Computed values

When NaSnF2Cl in P21/m is calculated with HSE06, the calculated smallest direct gap is 4.724 eV.

When TaNb2MoS8 in Pmm2 is calculated with LDA (remark: doubtful: it includes the strain energy of another functional's geometry), the energy of formation is -1.19 eV/atom.

We ran HSE06 on Mo3VSe3Te5 in P3m1 and found that its calculated band gap is 0.00 eV.

When Zn3CuO4 in P-43m is calculated with SevenNet-0 (machine-learned potential), the bulk modulus is 135 GPa.

We ran MS1 on wurtzite BeO in P63mc (-3.6% uniaxial strain along [1-100], other dimensions held) and found that its mean electron mass is 0.61 m_e.

We ran r²SCAN on TiCoIrAl in P4222 and found that its volume is 13.5 Å³/atom.

In experiments on NbOI2 (C2), the optical gap is 1.74 eV (nanostructure, 100 nm, optical absorption). We ran HSE06+D3 on niobium oxide diiodide in C2/m (lattice fixed to that of NbOBr2) and found that its calculated band gap is 1.48 eV.

We ran mTASK on manganese selenide in P-3m1 ((0001) biaxial strain, ε∥ = +2%, ε⊥ = 0) and found that its largest spin moment on one atom is 4.552 μB.

We ran r²SCAN on CuPdCo2O4 in P2/m and found that its energy of formation is -1.10 eV/atom.

When bcc ruthenium is calculated with LDA, the density of states within about 0.2 eV of the Fermi level is 1.955 states/eV per atom and the mean Fermi velocity is 3.691 10⁵ m/s.

We ran N12 on Nb2CoAl3 in R-3m and found that its lowest optical phonon at the zone centre (negative if imaginary) is 156.2 cm⁻¹.

When RuNi5Cu2 in P-6m2 (under 2.5 GPa) is calculated with MACE-MPA-0 (machine-learned potential), the volume is 11.5 Å³/atom.

When Li2ZnBr2I2 in P1 is calculated with SG4, the volume is 30.7 Å³/atom.

When LaPt2Al2 in P4/nmm is calculated with PBEsol, the density of states within about 0.2 eV of the Fermi level is 0.774 states/eV per atom.

When CdCuZn2O4 in P2/m is calculated with r²SCAN, the reflectance at 589 nm is 11.36 %, the refractive index at 589 nm is 1.807, the extinction coefficient at 589 nm is 0.524, the refractive index at 193 nm is 1.906 and the extinction coefficient at 193 nm is 0.820.

We ran r²SCAN on Co2Ge in Pnma (+1.6% uniaxial strain along [010]) and found that its net moment is 0.55 μB/atom.

When Y3Pd2Al7 in R-3m (+2% uniaxial strain parallel to [0001]) is calculated with PBEsol, the density of states within about 0.4 eV of the Fermi level is 0.484 states/eV per atom, the energy relative to the unstrained cell is 3.540 meV/atom and the uniaxial stress, positive in tension is 3.212 GPa.

As measured, MnS (α, Fm-3m) at ambient pressure has an ordered moment of 5 μB (for Mn, low temperature, neutron diffraction). We ran r²SCAN on manganese(II) sulfide in P42/mnm (under 10 GPa) and found that its largest spin moment on one atom is 3.426 μB.

When In6GaP6Sb in R3m is calculated with r²SCAN, the energy of formation is -0.31 eV/atom.

We ran SevenNet-l3i5 (machine-learned potential) on Co3CuInSb in P3m1 and found that its volume is 14.0 Å³/atom.

When TiSe2 (P-3m1) is measured, the volume is 21.60 Å³/atom (diffraction). When TiSe2 in P63/mmc is calculated with rev-vdW-DF2, the volume is 22.0 Å³/atom.

We ran MACE-MPA-0 (machine-learned potential) on Rh2CoAl3 in P4/mmm and found that its shear modulus (Hill average) is 108.2 GPa, its Young's modulus (Hill average) is 275.2 GPa, its elastic constant C11 is 328.6 GPa, its elastic constant C12 is 132.7 GPa, its elastic constant C13 is 143.2 GPa and its elastic constant C33 is 317.3 GPa.

We ran r²SCAN on HfAg in P4/nmm and found that its energy of formation is -0.12 eV/atom.

We ran HSE06 on niobium diboride in P63/mmc and found that its volume is 9.7 Å³/atom.

We ran r2SCAN+D4+SOC on LiSb3O4Br2 in Amm2 (-2% biaxial strain in the (100) plane) and found that its volume is 16.7 Å³/atom.

When GeTiSe3 in R-3 (at 4.5 GPa) is calculated with MS0, the net moment is 0.10 μB/atom.

When Cd2InVAs4 in I-4 (+0.75% (001) biaxial strain) is calculated with HSE03, the energy relative to the unstrained cell is 0.562 meV/atom and the mean in-plane stress, positive in tension is 0.455 GPa.

When Mo4GaGeC2 in P-6m2 is calculated with r²SCAN, the lattice constant a is 3.108 Å, the lattice constant c is 12.73 Å, the density is 8.574 g/cm³, the mean distance to the nearest neighbour is 2.271 Å, the shortest distance from Ge to its first shell of neighbours is 2.685 Å and the longest distance from Ge to its first shell of neighbours is 2.685 Å.

When CaZrPb2O6 in F-43m is calculated with revM11, the onset of strong absorption (10 per μm) is 10.39 eV, the reflectance at 589 nm is 8.212 %, the refractive index at 589 nm is 1.803, the extinction coefficient at 589 nm is 0.000, the refractive index at 193 nm is 1.947 and the extinction coefficient at 193 nm is 0.000.

When MnNiSe2O8 in P-3m1 is calculated with HSE12s (remark: not the ground state), the elastic Debye temperature is 409.3 K.

When MgLaNi2Ga2 in P-3m1 (+2.4% biaxial strain in the (0001) plane, other dimensions held) is calculated with HSE06, the density of states within about 0.2 eV of the Fermi level is 0.433 states/eV per atom.

We ran rev-vdW-DF2 on AuS2TaO7 in Cmcm and found that its energy of formation is -1.51 eV/atom.